Calculated properties

| Crystal | Symmetry | Method | Remark | Highest Γ-point phonon frequency [1/cm] | experiment |
|---|---|---|---|---|---|
| honeycomb IrNa2O3 | - | r2SCAN | without LO-TO splitting | 577 | - |
| AsCNb2 MAX phase | - | vdW-DF3-opt2 | without LO-TO splitting | 615 | - |
| chalcopyrite ZnSnP2 | I-42d | LAK | without LO-TO splitting | 354 | - |
| Cs2I6Sn | Fm-3m | rev-vdW-DF2 | without LO-TO splitting | 152 | - |
| cubic double perovskite Ba2MgO6W | - | LAK | without LO-TO splitting | 800 | highest zone-centre phonon = 817 cm⁻¹ (ordered perovskite, nu1 mode of WO6 octahedron, Raman) |
| F6Rb2Zr | P-3m1 | r²SCAN+rVV10 | without LO-TO splitting | 582 | - |
| zinc-blende AlP | F-43m | optB86b-vdW | without LO-TO splitting | 432 | zone-centre TO phonon = 54.5 meV (zincblende) |
| wurtzite BeO | - | vdW-DF-cx | without LO-TO splitting | 868 | highest zone-centre phonon = 1097 cm⁻¹ (bromellite, Raman) |
| GdFeO3 | Pnma | r²SCANh | without LO-TO splitting | 662 | highest zone-centre phonon = 640.5 cm⁻¹ (powder, 80 K, Raman) |
| corundum-type Mg4Ta2O9 | P-3c1 | vdW-DF3-opt2 | without LO-TO splitting | 800 | highest zone-centre phonon = 823 cm⁻¹ (powder, 84 K, Raman scattering) |
| rock-salt BaO | - | r²SCAN+D4 | without LO-TO splitting | 106 | highest zone-centre phonon = 146 cm⁻¹ (infrared TO mode) |
| orthorhombic Sb2Se3 | Pnma | vdW-DF-cx | without LO-TO splitting | 213 | highest zone-centre phonon = 213 cm⁻¹ (at 300 K, by Raman spectroscopy, on a single crystal) |
| rock-salt CoO | - | vdW-DF-cx | without LO-TO splitting | 382 | highest zone-centre phonon = 336 cm⁻¹ (at room temperature, by infrared reflectivity, on a single crystal) |
| niningerite (MgS) | - | r²SCAN+D4 | without LO-TO splitting | 244 | highest zone-centre phonon = 240 cm⁻¹ (infrared spectroscopy) |
| AlCNb2 MAX phase | P63/mmc | r2SCAN | without LO-TO splitting | 634 | - |
| InP | - | RPBE | without LO-TO splitting | 276 | highest zone-centre phonon = 306.9 cm⁻¹ (zinc blende (B3), confocal micro-Raman) |
| NTi | - | MS2 | without LO-TO splitting | 546 | - |
| FLi | - | r²SCAN+rVV10 | without LO-TO splitting | 331 | highest zone-centre phonon = 305.2 cm⁻¹ |
| magnetite (Fe3O4) | - | vdW-DF-cx | without LO-TO splitting | 624 | highest zone-centre phonon = 670 cm⁻¹ (cubic spinel (above Verwey transition), single crystal, 150 K, polarized Raman scattering) |
| zircon-type O4PTm | - | LDA | without LO-TO splitting | 1076 | highest zone-centre phonon = 1061 cm⁻¹ (295 K, micro-Raman) |
| Cl4OW | I4 | HSE06 | without LO-TO splitting | 891 | - |
| zinc-blende BP | F-43m | revPBE+D3 | without LO-TO splitting | 838 | highest zone-centre phonon = 794 cm⁻¹ (zinc blende, 300 K, Raman scattering) |
| spinel Cr2HgS4 | - | BLYP | without LO-TO splitting | 342 | - |
| hetaerolite (Mn2O4Zn) | - | HSE06+D3 | without LO-TO splitting | 707 | highest zone-centre phonon = 679 cm⁻¹ (tetragonal spinel, ceramic, 300 K, micro-Raman scattering) |